{"formula": "AuSn2", "sg": "Fm-3m", "xc": "HISS", "volume [Å^3/atom]": 25.1, "observed": "AuSn2 (Pbca): volume = 23.72 Å³/atom (diffraction)"}
{"formula": "kesterite CZTS", "case": "+1.2% biaxial strain in the (001) plane", "xc": "r2SCAN+SOC", "volume [Å^3/atom]": 20.0, "observed": "unstrained Cu2ZnSnS4 (I-4): volume = 20.02 Å³/atom (293 K, diffraction)"}
{"formula": "Sn3S3Se2Te", "sg": "P3m1", "xc": "rVV10", "volume [Å^3/atom]": 26.3}
{"formula": "YTi2", "sg": "R-3m", "xc": "rSCAN", "volume [Å^3/atom]": 21.6}
{"formula": "ErRh2PtB", "sg": "P4/mmm", "xc": "DFT-PBEsol", "volume [Å^3/atom]": 14.6}
{"formula": "n = 3 Ruddlesden–Popper Sr4Ti3O10", "case": "-0.5% biaxial strain in the (001) plane", "xc": "PET-OMAD-S (machine-learned potential)", "volume [Å^3/atom]": 12.4}
{"formula": "Cd4Zn2STe5", "sg": "P3m1", "xc": "r2SCAN+D3(BJ)-ATM", "volume [Å^3/atom]": 30.9}
{"formula": "HfRhPtIn", "sg": "I-4m2", "xc": "r2SCAN+SOC", "volume [Å^3/atom]": 17.0}
{"formula": "NiCu2Al4", "sg": "I4/mmm", "xc": "MS1", "volume [Å^3/atom]": 13.8}
{"formula": "TiTaWPt", "sg": "F-43m", "xc": "DFT-HSE06", "volume [Å^3/atom]": 16.0}
{"formula": "K3Ta2NbO9", "sg": "P-3m1", "xc": "optB88-vdW", "volume [Å^3/atom]": 12.9}
{"formula": "Si6GeCSn4", "sg": "C2", "xc": "DFT-HSE06", "volume [Å^3/atom]": 22.6}